Crystal; Symmetry; System; Theory; Remark; Result; experiment
intermetallic Mn2Mo2Cr3Ru; No. 47; at 6 GPa; GGA-PBEsol; doubtful; "DOS near E_F (about ±0.2 eV) 1.012 states/eV per atom; spin polarisation in the vicinity of the Fermi level 21.94 %; largest local spin magnetic moment μ_spin 2.687 μ_B"; -
TaPtS2Se2; No. 8; -; rev-vdW-DF2; -; DOS near E_F (about ±0.2 eV) 0.567 states/eV per atom; -
CdGeBi2; No. 122; -; r²SCAN; -; DOS near E_F (about ±0.2 eV) 0.072 states/eV per atom; -
hafnium nitride HfN; No. 189; under biaxial strain of -1.5% in the (0001) plane; GGA-PBEsol; doubtful: the average over energy may be far from the value at the Fermi level itself, and can even change the other way; DOS near E_F (about ±0.2 eV) 0.554 states/eV per atom; -
nickel lithium arsenide NiLiAs; No. 216; -; GGA-PBEsol; -; "DOS near E_F (about ±0.2 eV) 0.564 states/eV per atom; mean magnitude of the group velocity on the Fermi surface 6.549 10⁵ m/s; G_H 32.40 GPa; E_Hill 87.37 GPa; elastic stiffness coefficient c11 136.2 GPa; elastic stiffness coefficient c12 76.03 GPa"; -
intermetallic Y2Pt4ZnGa3; No. 115; uniaxial strain ∥ [110]: -1.2%; GGA-PBEsol; -; "DOS near E_F (about ±0.2 eV) 0.429 states/eV per atom; elastic strain energy 1.166 meV atom⁻¹; uniaxial stress σ (positive in tension) -1.635 GPa"; -
A15 Mo3Ge; Pm-3n; at 3 GPa; LAK; -; DOS near E_F (about ±0.2 eV) 0.475 states/eV per atom; -
RuNiAl; P3m1; -; vdW-DF-cx; -; "DOS near E_F (about ±0.2 eV) 1.075 states/eV per atom; largest local spin magnetic moment μ_spin 0.000 μ_B"; -
Ga3AlPBi3; Pmm2; -; vdW-DF2; -; DOS near E_F (about ±0.2 eV) 0.079 states/eV per atom; -
titanium vanadium boride TiVB2; No. 26; at 15 GPa; MS2; -; DOS near E_F (about ±0.2 eV) 0.402 states/eV per atom; -
YbPt; Pm-3m; -1.2% biaxial strain in the (111) plane; WC; doubtful: the average over energy may be far from the value at the Fermi level itself, and can even change the other way; DOS near E_F (about ±0.2 eV) 9.587 states/eV per atom; -
barium ruthenium cadmium oxide Ba2RuCdO6; No. 225; -; r²SCAN; -; "DOS near E_F (about ±0.2 eV) 0.536 states/eV per atom; spin polarisation in the vicinity of the Fermi level 100 %; largest local spin magnetic moment μ_spin 1.203 μ_B"; -
intermetallic Fe3Sn; No. 194; uniaxial strain ∥ [1-100]: +0.5%; AM05; -; "DOS near E_F (about ±0.2 eV) 0.682 states/eV per atom; spin polarisation in the vicinity of the Fermi level -9.97 %; largest local spin magnetic moment μ_spin 2.217 μ_B"; unstrained Fe3Sn (P63/mmc): ordered moment 2.2 μB (for Fe, saturation magnetisation)
aluminum selenide Al3Se4; No. 166; at the lattice parameters of In3Se4; rev-vdW-DF2; -; DOS near E_F (about ±0.2 eV) 0.199 states/eV per atom; -
intermetallic Sc4PdNi3; No. 166; under biaxial strain of -2% in the (0001) plane; GGA-PBEsol; -; "DOS near E_F (about ±0.2 eV) 0.668 states/eV per atom; elastic strain energy 8.224 meV atom⁻¹; average in-plane stress (tensile positive) -4.132 GPa"; -
WCoNiCu; Pmmm; -; DFT-LDA; -; "DOS near E_F (about ±0.2 eV) 1.563 states/eV per atom; mean magnitude of the group velocity on the Fermi surface 2.208 10⁵ m/s"; -
strontium silver silicide SrAg2Si2; No. 139; under biaxial strain of -1% in the (001) plane; r²SCAN; -; "DOS near E_F (about ±0.2 eV) 0.276 states/eV per atom; elastic strain energy 1.680 meV atom⁻¹; average in-plane stress (tensile positive) -1.296 GPa"; -
LaZnGa; P63mc; -; rMS-RPBEl; -; DOS near E_F (about ±0.2 eV) 0.163 states/eV per atom; -
sodium copper lanthanum arsenide NaCu2LaAs2; No. 164; at the lattice parameters of NaCu2LaP2; optB88-vdW; -; DOS near E_F (about ±0.2 eV) 0.143 states/eV per atom; -
barium lutetium tungsten oxide Ba2LuWO6; No. 123; +2% [100] uniaxial strain, lateral dimensions fixed; r²SCAN; -; "DOS near E_F (about ±0.2 eV) 0.208 states/eV per atom; elastic strain energy 3.853 meV atom⁻¹; uniaxial stress σ (positive in tension) 4.811 GPa"; -
intermetallic CuAgNi2Al2; No. 38; -; r²SCAN+rVV10; -; DOS near E_F (about ±0.2 eV) 0.436 states/eV per atom; -
copper silicide Cu6Si; No. 166; -; MN15-L; -; DOS near E_F (about ±0.2 eV) 0.268 states/eV per atom; -
SrMoO3; Imma; -; OFR2; doubtful; DOS near E_F (about ±0.2 eV) 0.398 states/eV per atom; -
Sc2Mn2CSi2; C2/m; spins ferromagnetic; r²SCAN; -; "DOS near E_F (about ±0.2 eV) 0.494 states/eV per atom; spin polarisation in the vicinity of the Fermi level 1.05 %; largest local spin magnetic moment μ_spin 1.681 μ_B"; -
intermetallic Re3Pt; No. 221; at the lattice parameters of Mn3Pt; HSE; -; "DOS near E_F (about ±0.2 eV) 0.468 states/eV per atom; mean magnitude of the group velocity on the Fermi surface 8.160 10⁵ m/s"; -
intermetallic YGa; No. 63; -; HSE12s; -; "DOS near E_F (about ±0.2 eV) 0.683 states/eV per atom; mean magnitude of the group velocity on the Fermi surface 3.321 10⁵ m/s"; -
Ti4Mo; I4/m; -; GGA-PBEsol; -; DOS near E_F (about ±0.2 eV) 1.553 states/eV per atom; -
Hf6CoTe2; P-62m; -; r²SCAN+rVV10; -; DOS near E_F (about ±0.2 eV) 0.498 states/eV per atom; -
D019 Ti3Sn; No. 194; -; DFT-LDA; -; DOS near E_F (about ±0.2 eV) 1.099 states/eV per atom; -
intermetallic FeIr7; No. 225; -; WC; not the ground state; "DOS near E_F (about ±0.2 eV) 1.091 states/eV per atom; spin polarisation in the vicinity of the Fermi level 25.60 %; largest local spin magnetic moment μ_spin 2.681 μ_B"; -
intermetallic VCuGa2; No. 123; -; PBEsol+SOC; -; DOS near E_F (about ±0.2 eV) 0.353 states/eV per atom; -
Zr2CoSi2; Immm; -; DFT-LDA; -; DOS near E_F (about ±0.2 eV) 0.620 states/eV per atom; -